{"formula": "rock-salt ZrN", "sg": "Fm-3m", "case": "at 5 GPa", "xc": "MS2", "DOS within ~0.2 eV of EF [states/eV per atom]": 0.317, "avg. Fermi velocity vF [10⁵ m/s]": 10.59}
{"formula": "cassiterite (tin(IV) oxide)", "case": "at 6 GPa", "experimental value": "SnO2 (P42/mnm) at ambient pressure: volume 11.91 Å³/atom (diffraction)", "xc": "GGA-PBEsol", "atomic volume [Å³ per atom]": 11.9}